Calculated properties

Ag3HBr2 (P-3m1)
functional: RPBE
remark: without LO-TO splitting
highest-frequency Γ mode without LO–TO splitting: 467 cm-1

ZrHfBa2O6 (P4/mmm)
functional: r2SCAN meta-GGA
ΔEf: -3.6 eV atom⁻¹

ordered CdSe0.5Te0.5 (R-3m)
functional: DFT (PBEsol)
DOS near EF (about ±0.2 eV): 0.317 states/eV per atom
average Fermi velocity: 4.777 10⁵ m/s

Ga2CS (P3m1), +3% biaxial strain in the (0001) plane
functional: r2SCAN meta-GGA
ΔE vs. the undeformed cell: 23.45 meV/atom
⟨σ∥⟩ (tension positive): 7.323 GPa

ordered Sc0.5Ga0.5N (R-3m)
functional: r2SCAN meta-GGA
remark: without LO-TO splitting
highest-frequency Γ mode without LO–TO splitting: 659 cm-1

MgSr2B2O6 (C2/m)
functional: r2SCAN meta-GGA
remark: doubtful: it includes the strain energy of another functional's geometry
ΔEf: -3.1 eV atom⁻¹

ordered Mg0.5Cd0.5S (P3m1), +1% uniaxial deformation along [1-100]
functional: DFT (PBE)
average volume per atom: 25 Å³ per atom

alpha-Ti (P63/mmc), under an applied pressure of 8 GPa
functional: DFT (PBEsol)
lattice parameter along the a axis: 2.837 Å
lattice parameter c: 4.490 Å
calculated density: 5.078 g/cc
average nearest-neighbor distance ⟨dNN⟩: 2.779 Å
shortest Ti–X distance (X in the first shell): 2.779 Å
d_max from Ti to its first coordination shell: 2.837 Å
experimental value: Ti (P63/mmc) at ambient pressure: density = 4.5 g/cm³ (298 K); Ti (hcp, P63/mmc) at ambient pressure: a = 2.95, c = 4.69 Å (293 K, derived from rounded cell volume and c/a)

Ru2LaNaO6 (P4/mmm)
functional: optB88-vdW
remark: doubtful: it includes the strain energy of another functional's geometry
ΔEf: -2.0 eV atom⁻¹

Ga5AlAs6 (Cm), +0.75% biaxial strain in the (001) plane
functional: DFT (PBE)
ΔE vs. the undeformed cell: 1.169 meV/atom
⟨σ∥⟩ (tension positive): 1.064 GPa

SnSi3CGe3 (Cm), (100) in-plane biaxial strain of +0.5%
functional: GFN1-xTB (tight binding)
average volume per atom: 21 Å³ per atom

hcp Tb
functional: SevenNet-0 (machine-learned potential)
average volume per atom: 32 Å³ per atom
experimental value: volume = 32.13 Å³/atom (diffraction)

ZrHfSr2O6 (P4/mbm), (001) in-plane biaxial strain of -1.2%
functional: DFT (PBE)
computed lowest direct band-gap energy E_dir: 3.909 eV

antifluorite Rb2S (Fm-3m)
functional: DFT-LDA
modulus of rigidity (Hill average): 8.73 GPa
VRH Young's modulus: 23.33 GPa
elastic constant C11: 39.26 GPa
elastic constant C12: 15.86 GPa
elastic constant C44: 7.17 GPa

ordered W0.8Mo0.2 (R-3m)
functional: PET-OMAD-S (machine-learned potential)
average volume per atom: 16 Å³ per atom

ordered Sn0.5Si0.5O2 (Cmmm), (010) in-plane biaxial strain of -1.2%
functional: DFT (PBEsol)
ΔE vs. the undeformed cell: 7.015 meV/atom
⟨σ∥⟩ (tension positive): -9.303 GPa

BiAu2 (Fd-3m)
functional: DFT (PBE)
remark: without LO-TO splitting
highest-frequency Γ mode without LO–TO splitting: 172 cm-1

Sn2Si3Ge4C (P3m1), under an applied pressure of 4 GPa
functional: GFN1-xTB (tight binding)
average volume per atom: 21 Å³ per atom

BiSnSbTe4, ultrathin sheet
functional: PW91
conduction-band effective mass: 0.10 m₀

ordered Sn0.5Ge0.5 (P63mc)
functional: DFT (PBEsol)
total-energy difference E − E_P2: -54.97 meV/atom

PdMn (P4/mmm)
functional: LAK
remark: doubtful: it relaxed to a cell whose proportions differ from the given one's by over 8%
ΔEf: -0.5 eV atom⁻¹

OsGdB4 (Pbam)
functional: PBE+U
lattice parameter along the a axis: 6.003 Å
lattice constant b: 11.62 Å
lattice parameter c: 3.593 Å

MoN (P63/mmc), +1.6% uniaxial deformation along [11-20]
functional: SevenNet-0 (machine-learned potential)
ΔE vs. the undeformed cell: 1.879 meV/atom
longitudinal stress in uniaxial tension (+) or compression (−): 3.818 GPa

wurtzite InN (P63mc)
functional: r2SCAN meta-GGA
remark: without LO-TO splitting
highest-frequency Γ mode without LO–TO splitting: 573 cm-1
experimental value: InN (F-43m): highest zone-centre phonon = 457 cm⁻¹ (film, Raman scattering)